Simulation summary

When monoclinic Hf₂ZrS₅Se (Cm, monoclinic) is calculated with LDA, the computed band gap is 0.75 eV.
We ran LDA on Si-III (at 2 GPa) and found that its computed band gap is 0.00 eV. Measurements on Si (Ia-3) at ambient pressure find a band gap of 0.03 eV (far-infrared transmission).
When monoclinic CaO₄ (P2/m, monoclinic) is calculated with LDA, the volume is 11.6 Å³ per atom.
When Pb4SSe3 (R3m) is calculated with SCAN, the mean electron mass is 0.39 electron masses.
We ran PBEsol on hexagonal ordered MoAs₀.₄P₀.₆ (P6̄m2, hexagonal) (in the unit cell of Ta₅As₂P₃) and found that its density of states within about 0.2 eV of the Fermi level is 0.507 states/eV per atom.
When tetragonal Mn₂C (I4/mcm, tetragonal) is calculated with mBEEF, the density of states within about 0.2 eV of the Fermi level is 0.859 states/eV per atom, the spin polarisation near the Fermi level is 40.45 % and the largest spin moment on one atom is 2.173 μB.
When tetragonal LaCuOTe (P4/nmm, tetragonal) (in the unit cell of AcCuOTe) is calculated with PBEsol (remark: doubtful), the mean electronic relative permittivity is 9.293 and the long-wavelength refractive index (mean over directions) is 3.048.
We ran r2SCAN on cubic SrLaAgIn (F4̄3m, cubic) and found that its computed band gap is 0.00 eV.
We ran G0W0+BSE on trigonal SrZn₂F₆ (P3̄1m, trigonal) and found that its binding energy of the lowest direct exciton is 1.862 eV, its energy of the lowest bright exciton is 7.444 eV and its refractive index at 589 nm with excitons is 1.476.
When orthorhombic Mo₂RhPt (Pmmm, orthorhombic) is calculated with PBEsol (remark: without LO-TO splitting), the top optical phonon is 227 cm⁻¹.
When wurtzite BeTe (under biaxial strain of +2.4% in the (0001) plane) is calculated with PET-MAD-S 1.6 (machine-learned potential), the energy relative to the unstrained cell is 10.29 meV/atom and the mean in-plane stress, positive in tension is 2.899 GPa.
We ran r2SCAN on orthorhombic YNbO₄ (Cmc2₁, orthorhombic) and found that its volume is 13.1 Å³ per atom. Experimentally, YNbO4 (C2/c) has a volume of 12.36 Å³/atom (diffraction).
When rhombohedral CdSnAsSb (R3m, rhombohedral) is calculated with HSE06, the energy of formation is -0.13 eV per atom.
When sphalerite (ZnS) (under biaxial strain of -1% in the (111) plane) is calculated with PBEsol, the computed smallest direct gap is 2.108 eV. As measured, ZnS (sphalerite, F-43m) has a band gap of 3.8 eV (p-type).
We ran MS1 on rhombohedral Ag₂PbCdCl₆ (R3, rhombohedral) and found that its energy of formation is -0.82 eV per atom.
When hexagonal SrAl₂Bi₂ (P6₃/mmc, hexagonal) is calculated with r2SCAN, the density is 5.775 g/cm³, the mean distance to the nearest neighbour is 2.839 Å, the lattice constant a is 4.482 Å, the lattice constant c is 18.50 Å and the mean distance from the Bi site to its 3 nearest neighbours is 2.813 Å.
We ran HSE06 on orthorhombic MoIn₂SbO₈ (Cmmm, orthorhombic) (remark: not the ground state) and found that its mean electron mass is 0.68 electron masses.
We ran r2SCAN on rhombohedral CsCu₂BiCl₆ (R3̄, rhombohedral) (-3% [0001] uniaxial strain, lateral dimensions fixed) and found that its lowest optical phonon at the zone centre (negative if imaginary) is 16.02 cm⁻¹, its mean electronic relative permittivity is 3.361, its long-wavelength refractive index (mean over directions) is 1.833 and its birefringence (extraordinary less ordinary index) is -0.306.
When cubic ordered PtAl₀.₂₅Ga₀.₇₅ (Im3̄m, cubic) is calculated with LDA, the density of states within about 0.4 eV of the Fermi level is 0.422 states/eV per atom.
We ran r2SCAN+D3(BJ) on monoclinic ZrTiSe₂Te₂ (P2/m, monoclinic) and found that its volume is 26.6 Å³ per atom.
When tetragonal V₃Pd₂ (I4/mmm, tetragonal) is calculated with BEEF-vdW, the density of states within about 0.4 eV of the Fermi level is 0.928 states/eV per atom.
When Ti₂InC MAX phase is calculated with r2SCAN, the resistivity at 300 K is 11.9 μΩ cm. Experiment gives Ti2InC (P63/mmc) a resistivity of 20 μΩ cm (300 K).
We ran r2SCAN on tetragonal Zr₄Ti₄Si₃Ge (I4mm, tetragonal) and found that its volume is 17.7 Å³ per atom.
When CrSe (P63/mmc) is calculated with PBEsol, the net moment is 1.65 μB per atom.
We ran PBEsol on monoclinic Ag₂HgCl₂Br₂ (C2, monoclinic) ([001], [010] shear strain component = +3.38%) (remark: without LO-TO splitting) and found that its top optical phonon is 223 cm⁻¹.
We ran PBEsol on orthorhombic FeRuB₂ (Imm2, orthorhombic) and found that its lowest optical phonon at the zone centre (negative if imaginary) is 227.1 cm⁻¹.
We ran r2SCAN+D3(BJ) on trigonal In₃Ga₅Se₅S₃ (P3m1, trigonal) (at 3 GPa) and found that its lattice constant a is 3.731 Å, its lattice constant c is 30.90 Å, its density is 5.277 g/cm³, its mean distance to the nearest neighbour is 2.449 Å, its shortest distance from Ga to its first shell of neighbours is 2.362 Å and its longest distance from Ga to its first shell of neighbours is 2.573 Å.
When cubic FrRbTiCl₆ (F4̄3m, cubic) (in the unit cell of FrCsTiCl₆) is calculated with PBEsol, the lowest optical phonon at the zone centre (negative if imaginary) is 34.89 cm⁻¹, the mean electronic relative permittivity is 3.209, the long-wavelength refractive index (mean over directions) is 1.791 and the birefringence (extraordinary less ordinary index) is 0.000.
We ran PET-MAD-S 1.6 (machine-learned potential) on tetragonal LaMg₂Zn₂ (I4/mmm, tetragonal) and found that its energy of formation is -0.31 eV per atom.
We ran HSE06+D3 on bcc SF₆ (at 8 GPa) and found that its computed smallest direct gap is 9.610 eV.
When hexagonal CePdBi (P6₃/mmc, hexagonal) is calculated with HISS, the density of states within about 0.2 eV of the Fermi level is 0.127 states/eV per atom, the spin polarisation near the Fermi level is 72.12 % and the largest spin moment on one atom is 1.019 μB.
We ran rev-vdW-DF2 on tau-MnAl and found that its volume is 13.0 Å³ per atom.